Simulation summary

rev-vdW-DF2 predicts that Cl2F6Ru (R-3, no. 148) has a spin polarisation near the Fermi level of 98.96 % and a largest spin moment on one atom of 1.674 μB.

DFT-PBEsol predicts that Co3Ni3Sn2 (R3m) has a spin polarisation near the Fermi level of -62.93 % and a largest spin moment on one atom of 1.516 μB.

DFT-PBEsol predicts that Yb2Eu2Bi2O (ytterbium europium bismuth oxide) (I4/mmm, no. 139) (+3% biaxial strain in the (001) plane) (remark: 4f moments left out) has a spin polarisation near the Fermi level of 98.10 %, a largest spin moment on one atom of 6.623 μB, an energy relative to the unstrained cell of 16.15 meV/atom and a mean in-plane stress, positive in tension of 3.293 GPa.

DFT-r2SCAN gives AgCrF5 (silver chromium fluoride) (Immm, no. 71) (spins ferromagnetic) a spin polarisation near the Fermi level of 83.05 % and a largest spin moment on one atom of 2.225 μB.

WC gives VCrMnGe (vanadium chromium manganese germanide) (F-43m, no. 216) (-2.4% uniaxial strain along [110]) (remark: doubtful: differences from other cells or methods may come from unequal k-meshes, smearings or other settings) a spin polarisation near the Fermi level of -57.43 %, a largest spin moment on one atom of 1.199 μB, a magnetocrystalline anisotropy (positive for an easy axis) of -0.003 meV/atom and a magnetocrystalline anisotropy per volume (positive for an easy axis) of -0.046 MJ/m³.

DFT-PBEsol predicts that Fe2Lu2O3Se2 (I4/mmm, no. 139) (on the lattice of Pr2Fe2O3Se2) has a spin polarisation near the Fermi level of -31.02 % and a largest spin moment on one atom of 2.963 μB.

DFT-PBEsol gives the Mn-Fe-Co compound Mn2Fe3Co5 (P4/mmm, no. 123) (remark: doubtful) a spin polarisation near the Fermi level of 24.37 %.

DFT-r2SCAN predicts that KPrS2 (potassium praseodymium sulfide) (R-3m, no. 166) (-1.6% biaxial strain in the (0001) plane) has a spin polarisation near the Fermi level of 100 % and a largest spin moment on one atom of 1.881 μB.

DFT-PBEsol gives the Mn-Co-Al compound MnCo2Al (P4/mmm, no. 123) a spin polarisation near the Fermi level of 68.94 %, a largest spin moment on one atom of 2.819 μB and an energy relative to the Fm-3m order of 30.16 meV/atom.

GAM predicts that CdCrO6SnSr (F-43m, no. 216) has a spin polarisation near the Fermi level of 99.50 % and a largest spin moment on one atom of 2.216 μB.

DFT (LDA) predicts that the Mn-Cr-Al compound MnCr6Al6 (Immm, no. 71) (on the lattice of MnCr6Ga6) (remark: doubtful) has a spin polarisation near the Fermi level of 7.08 %.

DFT-PBEsol gives Nd2MnRePb2 (P-4m2) a spin polarisation near the Fermi level of 66.14 % and a largest spin moment on one atom of 3.055 μB.

DFT-PBEsol gives Mn2FeZnC (manganese iron zinc carbide) (P4/mmm, no. 123) a spin polarisation near the Fermi level of -37.09 %, a shear modulus (Hill average) of 75.06 GPa, a Young's modulus (Hill average) of 194.9 GPa, an elastic constant C11 of 271.0 GPa, an elastic constant C12 of 92.00 GPa and an elastic constant C13 of 85.78 GPa.

DFT-PBEsol predicts that YbMn2Ge2 (ytterbium manganese germanide) (I4/mmm, no. 139) (-0.8% biaxial strain in the (001) plane) (remark: not the ground state; 4f moments left out) has a spin polarisation near the Fermi level of -18.62 %, a largest spin moment on one atom of 2.077 μB, an energy relative to the unstrained cell of 1.292 meV/atom and a mean in-plane stress, positive in tension of -1.277 GPa. Measurements on unstrained YbMn2Ge2 (I4/mmm) find an ordered moment of 3.03 μB (powder, for Mn, 10 K, neutron diffraction).

DFT-HSE06 gives CeIrAl4Sn2 (P4/mmm) a spin polarisation near the Fermi level of -7.91 % and a largest spin moment on one atom of 0.980 μB.

v2-sregTM gives CdOsF6 (cadmium osmium fluoride) (R-3, no. 148) a spin polarisation near the Fermi level of -100 % and a largest spin moment on one atom of 1.607 μB.